Computed values

crystal & space group & case & theory & remark & result & measured \\
\hline
Mn₂BaF₇ & C2/c & - & PBE+U & - & cell parameter a 11.03 Å; b-axis lattice constant 10.06 Å; unit-cell parameter c 5.934 Å; cell angle beta (conventional cell) 118.6 deg & - \\
Au₂InSb & P6̄m2 & - & DFT-PBE & - & basal-plane ρλ 11.85 10⁻¹⁶ Ω m²; ρ × λ parallel to the c axis 15.30 10⁻¹⁶ Ω m² & - \\
Al₂TaTi & Pmmm & - & SevenNet-0 (machine-learned potential) & - & wavenumber of the lowest-lying optical phonon at the Brillouin zone centre (negative if imaginary) 69.36 cm^-1 & - \\
SnSi₂ & P6/mmm & at 3 GPa & revPBE & - & N(E) within ~0.2 eV of E_F 0.515 states/eV per atom; ⟨v_F⟩ 12.04 10⁵ m/s & - \\
Al₅InSb₆ & P31m & +2.4% biaxial strain in the (10-10) plane & DFT-PBE & - & computed band-gap energy 0.48 eV & - \\
Fe₃Pt & P4/mmm & - & rSCAN & - & magnetic moment per atom 2.28 μB/atom & Fe3Pt (Cu3Au (L1_2) type, ordered, Pm-3m): saturation moment per atom = 2.2 μB (extrapolated to 0 K, magnetization) \\
CdS & P63mc & - & PBE0@PBE & - & computed minimum direct energy gap 2.780 eV & CdS (sphalerite, F-43m): band gap = 2.42 eV (298 K) \\
FeTiO₄ & C222 & +1.5% uniaxial strain along [110], other dimensions held & PET-OMat-S (machine-learned potential) & - & E(ε) − E(0) 1.938 meV/atom; uniaxial stress σ (positive in tension) 3.446 GPa & - \\
zinc-blende indium(III) phosphide & F4̄3m & -0.5% biaxial strain in the (001) plane & DFT-PBE & - & E(ε) − E(0) 0.357 meV/atom; direction-averaged in-plane stress σ_ip (positive for tension) -0.432 GPa & - \\
bismuth(III) telluride & - & nanosheet, +2% biaxial strain in its plane & SCAN & - & E(ε) − E(0) 5.222 meV/atom; mean normal membrane stress (tension positive) 1.380 N/m & - \\
Ge₂Si & I4/mmm & - & DFT-PBEsol & doubtful & N(E) within ~0.2 eV of E_F 0.438 states/eV per atom & - \\
Al₄SbP₃ & P4̄3m & - & AM05 & - & wavenumber of the lowest-lying optical phonon at the Brillouin zone centre (negative if imaginary) 97.59 cm^-1 & - \\
YScAlN3 & P3m1 & - & DFT (LDA) & without LO-TO splitting & highest Γ-point phonon frequency 672 cm^-1 & - \\
SnZrS₃Se & P3m1 & +0.75% biaxial strain in the (0001) plane & r2SCAN+D3(BJ) & - & relative change in the (0001) interplanar spacing -0.478 % & - \\
Pt₂Ni₃Fe₅ & R3̄m & - & DFT-r2SCAN & - & N(E) within ~0.2 eV of E_F 1.060 states/eV per atom; DOS spin polarization near E_F -70.27 %; highest spin magnetic moment among all atomic sites 3.207 μB & - \\
Li₄SiGeO₆ & Cm & -2.4% uniaxial strain along [001] & rigid-ion Morse (force field) & - & volume 10.4 Å^3/atom & - \\
Zn₆MgO₇ & R3m & +1% biaxial strain in the (0001) plane & DFT-PBEsol & - & volume 12.0 Å^3/atom & - \\
hcp Y & P63/mmc & +1.2% biaxial strain in the (0001) plane & MEAM (force field) & - & E(ε) − E(0) 2.491 meV/atom; direction-averaged in-plane stress σ_ip (positive for tension) 0.982 GPa & - \\
WHfO₅ & Pm & +1.2% shear strain between [010] and [001] & PET-MAD-S 1.6 (machine-learned potential) & - & E(ε) − E(0) -0.510 meV/atom; τ_shear 0.455 GPa & - \\
WGe₂SiO₈ & Cmm2 & - & DFT (LDA) & - & volume 9.6 Å^3/atom & - \\
zinc(II) oxide & P4/nmm & - & rev-vdW-DF2 & - & volume 13.8 Å^3/atom & ZnO (P63mc): volume = 11.90 Å³/atom (293 K, diffraction) \\
PtSSe & P1̄ & P-1 order with 54% unlike pairs & r2SCAN+rVV10 & doubtful: it includes the strain energy of another functional's geometry & configurational energy (C2/m ordering taken as zero) 1.075 meV/atom & - \\
AlBN₂ & P3m1 & - & DFT-r2SCAN & - & volume 8.2 Å^3/atom & - \\
ZrSi₅N₈ & Pm & on the lattice of GeSi5N8 & GFN1-xTB (tight binding) & - & m_h* (harmonic average over directions) 2.231 m0 & - \\